Calculated properties

CdZn₆S₇ in No. 160
functional: r2SCAN meta-GGA
average volume per atom: 20 Å³/atom

HfRuCoP₂ in No. 119
functional: r2SCAN meta-GGA
phonon-induced electrical resistivity parallel to the basal plane at room temperature: 58.57 uOhm cm
phonon-induced electrical resistivity in the c direction at room temperature: 23.84 uOhm cm
dimensionless electron–phonon coupling λ_el-ph: 0.701
300 K electron mean free path: 3.435 nm

HfSnPtSe₆ in No. 146, under biaxial strain of -1.2% in the (0001) plane
functional: rVV10
remark: without LO-TO splitting
highest Γ-point phonon frequency: 213 cm⁻¹

BiSbTe5 in Cm
functional: r2SCAN+D3(BJ)
lowest Γ-point phonon frequency excluding acoustic modes (imaginary reported as negative): 32.49 cm⁻¹

Rb₂Zn₂AsSb in No. 187, constrained to the K₂Zn₂AsSb lattice
functional: r2SCAN meta-GGA
average nearest-neighbor distance ⟨d_NN⟩: 2.876 Å
Rb-site bond length averaged over the 12 nearest neighbours: 3.625 Å

LiAuF4 in I4/mcm
functional: optB88-vdW
remark: doubtful
electron effective mass: 1.85 m0

Rb2CaMgF6 in Fm-3m
functional: r2SCAN meta-GGA
remark: without LO-TO splitting
highest Γ-point phonon frequency: 479 cm⁻¹

Zr₂TeSe in No. 74
functional: r2SCAN meta-GGA
ΔE_f: -1.2 eV/atom

Pt₅PdGe₂Si in No. 38
functional: r2SCAN meta-GGA
average volume per atom: 15 Å³/atom

Mn₂AlSi in No. 107
functional: HSE06 hybrid DFT
D(E) averaged from about 0.2 eV below to about 0.2 eV above E_F: 0.273 states/eV per atom
mean Fermi speed: 3.373 10⁵ m/s
G_H: 121.5 GPa
polycrystalline Young's modulus (Hill): 300.4 GPa
elastic stiffness coefficient c11: 386.9 GPa
elastic stiffness coefficient c12: 32.41 GPa

Zr2InN in P63/mmc
functional: DFT (PBEsol)
electrical resistivity at 300 K: 28 uOhm cm

MgZnSSe in No. 115, under biaxial strain of +3% in the (001) plane
functional: HSE06 hybrid DFT
calculated direct band gap: 3.068 eV

La₅Ag in No. 123
functional: PET-OMat-S (machine-learned potential)
ΔE_f: -0.1 eV/atom

HfTiMnRh in No. 99
functional: HSE06 hybrid DFT
bulk modulus B: 194 GPa

ilmenite TiFeO3 in R-3
functional: r2SCAN meta-GGA
remark: doubtful: the gap is so narrow that the bands may be crossed or inverted
calculated electronic band gap: 0.1 eV

BaScS₂F in No. 123
functional: r2SCAN meta-GGA
remark: without LO-TO splitting
highest Γ-point phonon frequency: 388 cm⁻¹

BeHgS₂ in No. 115, under uniaxial strain of -2.25% in the [001] direction, other dimensions fixed
functional: DFT-LDA
E_strained − E_unstrained: 4.032 meV/atom
uniaxial stress (tension positive): -2.934 GPa

LiMgRhH₆ in No. 216
functional: mBEEF
ΔE_f: -0.4 eV/atom

LaYSnSe in No. 160
functional: DFT (PBEsol)
elastic stiffness coefficient c13: 53.11 GPa
elastic stiffness coefficient c33: 89.80 GPa
elastic stiffness coefficient c44: 54.99 GPa
direction-averaged Drude plasma frequency: 2.384 eV
bare in-plane plasma frequency ω_p,ab: 2.584 eV
unscreened plasma frequency along c: 1.923 eV

niobium dioxide (NbO₂) in No. 205
functional: SCAN
average volume per atom: 11 Å³/atom
lab value: NbO2 (I41/a): volume 11.69 Å³/atom (diffraction)

Cu₃Ga in No. 221
functional: HSE03
average volume per atom: 13 Å³/atom

CsAuZnTe₂ in No. 67
functional: r2SCAN meta-GGA
lowest Γ-point phonon frequency excluding acoustic modes (imaginary reported as negative): 27.21 cm⁻¹

Rb3AsSe4 in I-43m
functional: DFT (PBEsol)
average volume per atom: 34 Å³/atom

NaInSe2 in P-6m2
functional: DFT (PBEsol)
average volume per atom: 26 Å³/atom
lab value: NaInSe2 (R-3m): volume 23.79 Å³/atom (diffraction)

SrYGa in No. 129
functional: DFT (PBEsol)
D(E) averaged from about 0.2 eV below to about 0.2 eV above E_F: 0.619 states/eV per atom
G_H: 17.18 GPa
polycrystalline Young's modulus (Hill): 44.08 GPa
elastic stiffness coefficient c11: 60.22 GPa
elastic stiffness coefficient c12: 6.78 GPa
elastic stiffness coefficient c13: 29.50 GPa

MgScPdNi in No. 216
functional: vdW-DF-cx
lowest Γ-point phonon frequency excluding acoustic modes (imaginary reported as negative): 129.3 cm⁻¹

ScNb₂B₆ in No. 191
functional: DFT (PBEsol)
electrical resistivity at 300 K: 7 uOhm cm

NiFe₅ in No. 10
functional: EAM (force field)
remark: without LO-TO splitting
highest Γ-point phonon frequency: 281 cm⁻¹

Ca₂CuO₂I in No. 166
functional: r2SCAN meta-GGA
remark: without LO-TO splitting
highest Γ-point phonon frequency: 645 cm⁻¹

SrPbCu₂O₂S₂ in No. 156
functional: rev-vdW-DF2
calculated electronic band gap: 0.0 eV

ScInN₂ in No. 166, pressure: 4 GPa
functional: DFT (PBEsol)
average volume per atom: 12 Å³/atom

PbCd₃S₄ in No. 8
functional: DFT-LDA
average volume per atom: 25 Å³/atom